Calculated properties

At the r²SCAN level, NaSn4(PO4)3 (R3c) shows an average volume per atom of 16.3 Å³ per atom. When it is measured, the volume is 16.06 Å³/atom (293 K, diffraction). According to r²SCAN, Co4Sr3Ge4 (I-43m) has a principal component of the electric field gradient at the strontium site of -13.0 ×10²¹ V/m², an EFG asymmetry (Sr) of 0.00, a Sr NQCC (absolute value) of 95.9 MHz, a highest ν_NQR(Sr) of 16.0 MHz, a principal component of the electric field gradient at the cobalt site of 2.08 ×10²¹ V/m² and an EFG asymmetry (Co) of 0.00. At the r²SCAN+rVV10 level, C10H18N2O7Zn (P-1) shows an effective mass of electrons of 5.80 mₑ. At the r²SCAN level, Al5Ru6P (Immm) shows a compression modulus of 231 GPa. At the r²SCAN level, Y6Ni2Pd (Immm) shows a colour parameter L* of 80, a CIE a* of -1, a b* (CIELAB color) of 5 and a C* (CIELAB color) of 5. At the HSE level, Zn2K4GeSi (Amm2) shows a computed smallest direct band-gap energy Eg,dir of 1.06 eV and a bandgap calculated with spin–orbit coupling (SOC) of 0.74 eV. According to r²SCAN shifted to the HSE06 gap, In5RbS8 (C2/m) has a n(589 nm) at 47° from the a axis of 2.67, a refractive index n along [010] at λ = 589 nm of 2.68 and a n at 589 nm along the indicatrix axis 34° from the crystallographic c axis of 2.73. At the r²SCAN level, Sn4CuS8 (F-43m) shows an ε1 at 633 nm of 7.4 and a dielectric loss factor ε″ at 633 nm wavelength of 2.6. At the r²SCAN level, NpSi2 (I41/amd) shows a density of states at the Fermi level with spin-orbit coupling of 0.77 per eV per atom. According to r²SCAN, CaPtAs (I41md) has a mean atoms-in-molecules (AIM) charge on Ca of 1.47 e, a mean atoms-in-molecules (AIM) charge on Pt of -0.99 e and a mean atoms-in-molecules (AIM) charge on As of -0.48 e. According to r²SCAN, Al3InAg12 (P4/mmm) has an Ag 4d PDOS at EF (states/eV/Ag atom) of 0.049, an In 5s PDOS at EF (states/eV/In atom) of 0.087, an In 5p PDOS at EF (states/eV/In atom) of 0.53 and an Al 3p PDOS at EF (states/eV/Al atom) of 0.56. According to r²SCAN+rVV10, PaIn3Y2Te6 (C2/m) has a total magnetic moment per atom of 0.00 μB/atom. According to r²SCAN, NiCo4 (I4/m) has a compression modulus of 214 GPa. At the r²SCAN level, Ni5ZrP2 (Immm) shows a ΔEf of -0.68 eV/atom. According to r²SCAN+rVV10, SnThLi2Br8 (P-1) has a minimum lithium–bromine bond distance d_min of 2.49 Å, a minimum thorium–bromine bond distance d_min of 2.81 Å and a minimum tin–bromine bond distance d_min of 2.92 Å. According to r²SCAN, Ta7GdO19 (P-6c2) has an in-plane (ab) electron effective mass of 5.7 mₑ and a c-axis electron effective mass of 1.4 mₑ.